1T-Sc₂CCl₂; LDA+U; volume: 17.1 Å³/atom
rhombohedral Be₂Zn₅S₇ (space group #160), +3% (0001) biaxial strain, out-of-plane dimension fixed; Hartree-Fock; calculated smallest direct gap: 10.38 eV
rhombohedral Se (space group #166), 2 GPa; vdW-DF3-opt1; volume: 23.8 Å³/atom; vs observed: Se (P21/c) at ambient pressure: volume = 30.13 Å³/atom (diffraction)
MnCr6Ga6 (space group Immm); PBEsol+SOC; density of states within about 0.4 eV of the Fermi level: 0.757 states/eV per atom; largest spin moment on one atom: 3.524 μB; largest orbital moment on one atom, in size: 0.019 μB
orthorhombic Cu₂GeTe₃ (space group #44), uniaxial strain ε = -0.5% along [001]; MS1; density of states within about 0.2 eV of the Fermi level: 0.164 states/eV per atom
hexagonal MnCoP (space group #189); GGA-PBEsol; net moment: 0.97 μB/atom; vs observed: MnCoP (Pnma): saturation moment per atom = 1 μB (approximate)
monoclinic LiSeAsO (space group #8); optPBE-vdW; energy of formation: -1.04 eV/atom
MgZn3Se3Te (space group P3m1); HSE06 hybrid DFT; calculated smallest direct gap: 1.616 eV
tetragonal Ta₃Ru (space group #123), ε_biax = -0.75% in the (001) plane; optPBE-vdW; density of states within about 0.2 eV of the Fermi level: 0.467 states/eV per atom; mean Fermi velocity: 5.302 10⁵ m/s; energy relative to the unstrained cell: 2.292 meV/atom; mean in-plane stress, positive in tension: -2.861 GPa
orthorhombic Ag₂InSbSe₄ (space group #40); r2SCAN meta-GGA; mean electron mass: 0.46 m_e
Nb4TaC4 (space group I4/m); r2SCAN meta-GGA; density of states within about 0.2 eV of the Fermi level: 0.333 states/eV per atom
Sc4SnTe3 (space group Pm-3m), on the lattice of Sc4GeTe3; WC; density of states within about 0.2 eV of the Fermi level: 0.455 states/eV per atom
cubic NbInF₃ (space group #221); vdW-DF-cx; density of states within about 0.2 eV of the Fermi level: 1.296 states/eV per atom
cubic VCu (space group #221), constrained to the VRu lattice; r²SCAN+rVV10; calculated band gap: 0.00 eV
orthorhombic LuCu₂Si (space group #63), ε_biax = +2% in the (100) plane; r2SCAN meta-GGA; lattice constant a: 3.869 Å; lattice constant b: 9.984 Å; lattice constant c: 6.558 Å; density: 8.656 g/cm³; mean distance to the nearest neighbour: 2.537 Å; shortest distance from Lu to its first shell of neighbours: 2.851 Å
VPtAl (space group P63/mmc), spins ferromagnetic; GGA-PBEsol; volume: 14.1 Å³/atom
tetragonal TaNi₄ (space group #87); r2SCAN meta-GGA; lattice constant a: 5.756 Å; lattice constant c: 3.547 Å; density: 11.75 g/cm³; mean distance to the nearest neighbour: 2.497 Å
beta-MoGe₂ (space group #139); GGA-PBEsol; energy of formation: -0.24 eV/atom
orthorhombic NiAgCu₆ (space group #25); HSE06 hybrid DFT; energy of formation: 0.10 eV/atom
monoclinic In₅GaSe₆ (space group #8), ε_biax = +1% in the (001) plane; N12-SX; calculated band gap: 1.10 eV
tetragonal Co₂Pt₂PdNi (space group #99), ε_biax = +1.5% in the (001) plane; PBEsol+SOC; density of states within about 0.2 eV of the Fermi level: 1.204 states/eV per atom; largest spin moment on one atom: 1.897 μB; largest orbital moment on one atom, in size: 0.096 μB
TaNbCo4 (space group P-3m1), P-3m1 order with 62% unlike pairs; HSE12s (remark: doubtful: it includes the strain energy of another functional's geometry); energy relative to the P63mc order: 5.303 meV/atom
scheelite-type BaWO4 (space group I41/a), +2.25% shear strain between [001] and [110]; optB88-vdW (remark: doubtful); hole mass (harmonic mean over directions): 3.220 m_e
trigonal NbW₃S₇Se (space group #156), ε_biax = +0.75% in the (0001) plane; optB88-vdW; density of states within about 0.4 eV of the Fermi level: 0.209 states/eV per atom